Simulation summary

GFN1-xTB (tight binding) gives P substituting for Ge in SiGe in P3m1, trigonal (substituted fraction x = 1/18) a computed largest eigenvalue gap in the neighborhood of the Fermi level of 0.526 eV and a computed highest occupied to lowest unoccupied eigenvalue gap of 0.000 eV. Experimentally, Si0.5Ge0.5 (alloy, amorphous) has an optical gap of 1.43 eV (film, hydrogenated a-Si,Ge:H, about 50 at.% Ge, magnetron sputtered, Tauc plot).
HSE06@PBE predicts that K2WO4 in P-1 has a computed largest eigenvalue gap in the neighborhood of the Fermi level of 6.180 eV and a computed highest occupied to lowest unoccupied eigenvalue gap of 6.180 eV.
HSE06 gives a neutral Sn-on-Pb antisite (site 1 of 2) in Pb2SnTiO6 in R3m, rhombohedral (supercell size: 30 atoms) a computed largest eigenvalue gap in the neighborhood of the Fermi level of 3.265 eV and a computed highest occupied to lowest unoccupied eigenvalue gap of 3.265 eV.
PBE0@PBE predicts that a neutral Se-on-S antisite (next to 2 Pt and 1 Sn) in SnPtS3Se in Ima2, orthorhombic (supercell size: 24 atoms) has a computed largest eigenvalue gap in the neighborhood of the Fermi level of 1.837 eV and a computed highest occupied to lowest unoccupied eigenvalue gap of 1.837 eV.
PBE0@PBE predicts that AlGa2N3 in Imm2, orthorhombic has a computed largest eigenvalue gap in the neighborhood of the Fermi level of 4.459 eV and a computed highest occupied to lowest unoccupied eigenvalue gap of 4.459 eV. Measurements on AlGa2N3 (alloy, P63mc) find a band gap of 4.09 eV (film, photoluminescence peak).
rSCAN gives Al3GaN4 in Pm-3m, cubic a computed largest eigenvalue gap in the neighborhood of the Fermi level of 2.513 eV and a computed highest occupied to lowest unoccupied eigenvalue gap of 2.513 eV. Measurements on Al3GaN4 (alloy, P63mc) find a band gap of 5.2 eV (film, doped, 295 K, photoluminescence).
PBE+D3(BJ) predicts that a neutral Ge vacancy defect in Y2GeI2 in R-3m, rhombohedral (supercell size: 35 atoms) has a computed largest eigenvalue gap in the neighborhood of the Fermi level of 0.278 eV and a computed highest occupied to lowest unoccupied eigenvalue gap of 0.000 eV.
HSE06@PBE predicts that CdZnS2 in P3m1, trigonal has a computed largest eigenvalue gap in the neighborhood of the Fermi level of 2.446 eV and a computed highest occupied to lowest unoccupied eigenvalue gap of 2.446 eV.
PBE predicts that O substituting for N (next to 3 In and 3 Sc) in Sc3InN4 in R-3m (25% O) has a computed largest eigenvalue gap in the neighborhood of the Fermi level of 1.048 eV and a computed highest occupied to lowest unoccupied eigenvalue gap of 0.000 eV.
HSE06@PBE predicts that N substituting for O in rutile GeO2 (-2% biaxial strain in the (001) plane, 1/16 doping) (remark: doubtful) has a computed largest eigenvalue gap in the neighborhood of the Fermi level of 2.742 eV. Measurements on undoped GeO2 (rutile, P42/mnm) find a band gap of 4.68 eV.
HSEsol gives wurtzite MgTe in P63mc, hexagonal a computed largest eigenvalue gap in the neighborhood of the Fermi level of 3.217 eV and a computed highest occupied to lowest unoccupied eigenvalue gap of 3.217 eV. As measured, it has a band gap of 3.49 eV (β, wurtzite, direct).
HSE06@PBE predicts that the neutral H interstitial in CdZnW2O8 in P2, monoclinic (supercell size: 24 atoms) has a computed largest eigenvalue gap in the neighborhood of the Fermi level of 3.283 eV, a computed highest occupied to lowest unoccupied eigenvalue gap of 1.283 eV, a cell spin magnetic moment of 1 μ_B and a largest single-site spin moment (m_max) of 0.637 μ_B.
r2SCAN gives a neutral F interstitial in Ge2BiSbTe5 in R3m (36-atom cell) a computed largest eigenvalue gap in the neighborhood of the Fermi level of 0.346 eV and a computed highest occupied to lowest unoccupied eigenvalue gap of 0.000 eV.
PBEsol gives a neutral Sc vacancy defect (site 4 of 4) in YSc4In2N7 in Cm, monoclinic (supercell size: 28 atoms) a computed largest eigenvalue gap in the neighborhood of the Fermi level of 1.273 eV and a computed highest occupied to lowest unoccupied eigenvalue gap of 0.000 eV.
r²SCANh predicts that a neutral Mg vacancy defect in MgSn2O3 in P21/m, monoclinic (supercell size: 24 atoms) has a computed largest eigenvalue gap in the neighborhood of the Fermi level of 0.986 eV and a computed highest occupied to lowest unoccupied eigenvalue gap of 0.447 eV.
r2SCAN predicts that a 2D slab of GeSb2Te4 has a computed largest eigenvalue gap in the neighborhood of the Fermi level of 0.486 eV and a computed highest occupied to lowest unoccupied eigenvalue gap of 0.486 eV.